Simulation summary

ScSeF (C2/m)
functional: r2SCAN+D3(BJ)
mean distance between the Sc site and its first-shell neighbors: 2.166 Å

tetragonal BaTiO3 (P4mm)
functional: HISS+SOC
computed VBM–CBM gap: 4.03 eV
expt.: band gap = 3.3 eV (n-type)

Ga2In5P7 (I-4m2), lattice fixed to that of In5Ga2As7
functional: PBEsol
remark: without LO-TO splitting
highest-frequency Γ mode without LO–TO splitting: 309 cm⁻¹

HfMgN4Sc2 (P2/m), +1% uniaxial deformation along [100]
functional: PET-OMAD-S (machine-learned potential)
strain energy: 1.292 meV atom⁻¹
uniaxial stress (+ tensile, − compressive): 3.727 GPa

delta-tungsten mononitride (P-6m2), applied [0001]–[1-100] shear of +1.5%
functional: WC
D(E) averaged from about 0.2 eV below to about 0.2 eV above E_F: 0.508 states/eV per atom
average Fermi velocity: 7.151 10⁵ m/s

4H-SnS2 (P63mc), +1.12% shear strain between [1-100] and [0001]
functional: PET-OMat-S+D3(BJ) (machine-learned potential)
strain energy: 0.072 meV atom⁻¹
shear stress σ_s: 0.092 GPa

Cu2InRh (I-4m2)
functional: MACE-MPA-0 (machine-learned potential)
atomic volume: 14.8 Å³/atom

SiSn (P63mc), -2% biaxial strain in the (0001) plane
functional: PBEsol
computed VBM–CBM gap: 0.32 eV

AsIn3S3 (Cm), +1.5% uniaxial deformation along [001]
functional: AM05
strain energy: 0.904 meV atom⁻¹
uniaxial stress (+ tensile, − compressive): 0.678 GPa

O4Rb4Ru (C2/m), applied [100]–[010] shear of +3.38%
functional: r2SCAN+D3(BJ)-ATM
net spin moment: 0.22 μB per atom

Co5Pd (P-3m1), P = 5 GPa
functional: LAK
D(E) averaged from about 0.2 eV below to about 0.2 eV above E_F: 0.681 states/eV per atom
spin polarization near E_F: -63.81 %
maximum spin magnetic moment on a single atom: 2.015 μB

AuCdNi2 (P4/mmm), +1% uniaxial deformation along [100]
functional: HSE06
atomic volume: 14.3 Å³/atom

MoPtZn (P4mm)
functional: r2SCAN
remark: doubtful
electrical resistivity at 300 K: 38.1 uOhm cm

CoMo3 (Immm)
functional: SevenNet-l3i5 (machine-learned potential)
ΔE_f: 0.12 eV per atom

CrNb2 (I4/mcm)
functional: HSE06
elastic stiffness constant C33: 256.4 GPa
elastic stiffness constant C44: 25.08 GPa
polycrystalline Poisson's ratio ν (Hill average): 0.420
isotropic aggregate V_P: 5.475 km/s
transverse sound velocity v_t of the polycrystalline aggregate: 2.034 km/s
θ_D from the mean sound velocity: 271.5 K

NiRuSr (Imma)
functional: HSE06
atomic volume: 17.9 Å³/atom

cuprite cuprous oxide
functional: r2SCAN
atomic volume: 12.8 Å³/atom
expt.: volume = 12.97 Å³/atom (diffraction)

Ba2AuCu (R3m)
functional: PBEsol
remark: without LO-TO splitting
highest-frequency Γ mode without LO–TO splitting: 148 cm⁻¹

PbSiSnSr2 (Pm), (010) biaxial strain, ε = +1.2%
functional: r2SCAN+SOC
atomic volume: 31.8 Å³/atom

La4PbRh4Si3 (I4mm)
functional: OFR2
D(E) averaged from about 0.4 eV below to about 0.4 eV above E_F: 0.905 states/eV per atom

Ge3LaNi (I4mm)
functional: PBEsol
computed VBM–CBM gap: 0.00 eV

AlGa3InSb5 (R3m)
functional: r2SCAN
ΔE_f: -0.23 eV per atom

LaCN2Br (P21/m), on the lattice of LaCN2Cl
functional: PBEsol
ε(0): 12.7

HgPbS2 (Cm)
functional: r2SCAN
min. optical phonon freq. at Γ (imag. as negative): 18.27 cm⁻¹